vdW-DF3-opt2 run on Ca2HgNSb (P4/mmm, #123) finished: cell volume per atom = 22 Å^3/atom
PET-OMAD-S (machine-learned potential) run on Sn2CGe (R3m, #160) finished: G_VRH = 27.74 GPa, Hill-averaged Young's modulus = 73.99 GPa, elastic stiffness constant C11 = 108.5 GPa, elastic stiffness constant C12 = 48.95 GPa, elastic stiffness constant C13 = 52.43 GPa, elastic stiffness constant C33 = 150.8 GPa
MACE-MPA-0 (machine-learned potential) run on cadmium selenide (P42/mnm, #136) (remark: without LO-TO splitting) finished: highest Γ-point phonon frequency = 178 cm-1
GW (G₀W₀@r²SCAN) run on calcium magnesium selenide (CaMg3Se4) (Cm, #8), at a pressure of 2 GPa finished: computed E_g = 3.5 eV
optPBE-vdW run on BaHfSbP (Cm, #8) finished: cell volume per atom = 29 Å^3/atom
r²SCAN run on TaVCrRu (P4mm) finished: density of electronic states g(E) within roughly 0.2 eV on either side of the Fermi level = 0.354 states/eV per atom, average v_F = 3.784 10⁵ m/s
HSE06 run on tin zinc sulfide (SnZnS2) (R3m, #160), at a pressure of 1 GPa finished: computed lowest direct bandgap = 1.812 eV
r²SCAN run on rubidium sodium zinc sulfide (RbNaZnS2) (C2/c, #15) (remark: without LO-TO splitting) finished: highest Γ-point phonon frequency = 327 cm-1
GW (G₀W₀@r²SCAN) run on MgAl4As4Se (R3m, #160) finished: computed E_g = 2.2 eV
MACE-MPA-0 (machine-learned potential) run on Hg2MnZnS2Se2 (P1, #1) finished: ΔH_f = -0.4 eV atom⁻¹
HSE06 run on W2IrRh5 (Amm2) finished: computed E_g = 0.0 eV
HSE12s run on Mo4WRu (P4/mmm), on the lattice of Ta4WRu finished: computed E_g = 0.0 eV
MACE-MPA-0 (machine-learned potential) run on Ca3SbBr3 (Pm-3m) finished: G_VRH = 21.36 GPa, Hill-averaged Young's modulus = 52.78 GPa, elastic stiffness constant C11 = 78.69 GPa, elastic stiffness constant C12 = 10.50 GPa, elastic stiffness constant C44 = 15.48 GPa, Voigt-Reuss-Hill Poisson ratio ν_VRH = 0.235
PET-MAD-S 1.6+D3(BJ) (machine-learned potential) run on AsSeCl (P63mc, #186) finished: bulk elastic modulus = 29 GPa
PET-MAD-S 1.6 (machine-learned potential) run on barium tin phosphide (Ba4SnP) (P4/mmm, #123) (remark: without LO-TO splitting) finished: highest Γ-point phonon frequency = 169 cm-1
MACE-MPA-0 (machine-learned potential) run on KB3S5 (P1, #1), +2.4% strain along [010], no Poisson relaxation finished: strain energy E_s = 4.693 meV atom⁻¹, uniaxial tensile stress (negative in compression) = 2.833 GPa
GGA-PBEsol run on rubidium gold fluoride (Rb2AuF) (Cmcm, #63) finished: cell volume per atom = 29 Å^3/atom
LDA run on rock-salt NaBr (Fm-3m), +1% uniaxial strain along [110] finished: average electron effective mass = 0.29 m₀
PET-OMat-S (machine-learned potential) run on PtSTe (F-43m) finished: ΔH_f = -0.4 eV atom⁻¹
PET-OMAD-S (machine-learned potential) run on AlPS2TeSe (P1), 1 + 1 superlattice finished: G_VRH = 11.85 GPa, Hill-averaged Young's modulus = 29.43 GPa, maximum phonon frequency at Γ (simulation cell) = 498.5 cm-1, Voigt-Reuss-Hill Poisson ratio ν_VRH = 0.242, longitudinal wave velocity of the polycrystalline aggregate = 3.119 km s⁻¹, v_t (polycrystal) = 1.820 km s⁻¹
GGA-PBEsol run on Na2GeMoN4 (I-4, #82) (remark: without LO-TO splitting) finished: highest Γ-point phonon frequency = 959 cm-1
GGA-PBEsol run on zinc indium selenide (P-42m, #111), ε_biax = -1% in the (001) plane finished: cell volume per atom = 26 Å^3/atom [observed: unstrained ZnIn2Se4 (I-4): volume 26.60 Å³/atom (diffraction)]
GGA-PBEsol run on CaZrTeO6 (P312) finished: elastic stiffness constant C33 = 100.2 GPa, elastic stiffness constant C44 = 39.36 GPa, Voigt-Reuss-Hill Poisson ratio ν_VRH = 0.296, longitudinal wave velocity of the polycrystalline aggregate = 5.790 km s⁻¹, v_t (polycrystal) = 3.116 km s⁻¹, Θ_D (elastic) = 433.5 K
r²SCAN+D4 run on Rb3TeO3F3 (R3), on the lattice of Cs3TeO3F3 (remark: without LO-TO splitting) finished: highest Γ-point phonon frequency = 748 cm-1
DSH+SOC run on Pb2MgS2Se (P-3m1, #164), with the lattice vectors of Pb2CdS2Se finished: computed E_g = 0.8 eV
r²SCAN run on barium hafnium zirconium oxide (Ba2HfZrO6) (P4/mmm, #123), ε_biax = -0.8% in the (001) plane finished: lattice parameter along the a axis = 5.871 Å, c = 4.202 Å, crystallographic density D_x = 7.341 g/cm3, mean NN distance = 2.248 Å, minimum first-shell coordination distance d_min of Zr = 2.089 Å, d_max from Zr to its first coordination shell = 2.101 Å
AM05+U run on YGeS (P4/nmm, #129) finished: cell volume per atom = 20 Å^3/atom
MACE-MPA-0+D3(BJ) (machine-learned potential) run on Zr2PtS4Se2 (P3m1, #156) finished: cell volume per atom = 22 Å^3/atom
GGA-PBEsol run on Pb2CaMoO6 (C2/m) finished: ΔH_f = -1.9 eV atom⁻¹
TASK run on Mg6TeS5 (Cm, #8) (remark: doubtful) finished: hole effective mass (harmonic mean over directions) = 1.047 m₀
GGA-PBEsol run on In3AlP3Sb (Pmm2, #25) finished: minimum optical phonon frequency ω_min at the Γ point (imaginary modes negative) = 58.96 cm-1
GGA-PBEsol run on magnesium silver zinc selenide (MgAgZn2Se4) (I-42m, #121) (remark: without LO-TO splitting) finished: highest Γ-point phonon frequency = 284 cm-1